Calculated properties

| Crystal | Symmetry | System | Theory | Remark | Result | lab value |
|---|---|---|---|---|---|---|
| La2Si | I4/mmm | - | r2SCAN | - | atomic volume 28.2 A^3/atom | - |
| AgSn<sub>2</sub>Se<sub>3</sub> | C2/m | - | r2SCAN+rVV10 | - | ΔH<sub>f</sub> -0.37 eV atom⁻¹ | - |
| PaZrCo | Fddd | (101) surface, no spin | r2SCAN | - | surface formation energy 1.73 J/m^2 | - |
| Pt<sub>5</sub>PbSi | P4/mmm | - | PBEsol | - | bulk modulus B 211 GPa | - |
| Ti<sub>3</sub>B<sub>2</sub> | P4/mbm | (101) surface | PBEsol | - | surface formation energy 2.83 J/m^2 | - |
| GeSe<sub>3</sub> | P2<sub>1</sub>/m | - | optB86b-vdW | - | mass density 5.22 g cm⁻³; signed distance to the hull of all other phases (positive above) 84 meV atom⁻¹; total density of states (TDOS) at E<sub>F</sub> 0.04 per eV per atom | GeSe3 (amorphous): density 4.355 g/cm³ (293 K) |
| Zr<sub>24</sub>P<sub>8</sub>H | P2 | (20-1) surface | r2SCAN+rVV10 | - | WF 3.25 eV | - |
| Zr<sub>4</sub>GaN<sub>2</sub> | P6<sub>3</sub>/mmc | - | r2SCAN | - | ΔH<sub>f</sub> -1.28 eV atom⁻¹ | - |
| ZrPt<sub>2</sub>Cu | P4/mmm | (100) surface | r2SCAN | - | surface formation energy 1.57 J/m^2 | - |
| Na<sub>4</sub>Ni<sub>5</sub>O<sub>10</sub> | P-1 | - | r2SCAN+U+rVV10 | the magnetic order is undecided | maximum magnetic moment on an individual atom 1.66 μ_B; magnetisation μ<sub>0M</sub> 0.00 T; energetic preference for ferromagnetism over the lowest-lying alternative ordering -3 meV per magnetic atom | - |
| Ca<sub>7</sub>Zr<sub>8</sub>Sb(BO<sub>3</sub>)<sub>16</sub> | P-1 | - | PBE0 | - | mass density 3.74 g cm⁻³; signed distance to the hull of all other phases (positive above) 45 meV atom⁻¹ | - |
| Hg4Te3Se | P-43m | - | r2SCAN+rVV10 | - | atomic volume 33.3 A^3/atom | - |
| Hg<sub>2</sub>CdSe<sub>3</sub> | Cc | - | r2SCAN+rVV10 | - | shear modulus 13 GPa; tensile modulus 36 GPa | - |
| Ta4Ga2C | Pbam | - | r2SCAN | - | ΔE_H* (r2SCAN) -1.47 eV | - |
| KCu<sub>2</sub>Se<sub>2</sub> | I4/mmm | - | r2SCAN | - | atomic volume 21.4 A^3/atom | KCu2Se2 (Fmmm): volume 21.91 Å³/atom (diffraction) |
| YIr<sub>2</sub>Si<sub>2</sub> | I4/mmm | - | PBEsol | - | net magnetic moment μ 0.00 μB/atom | - |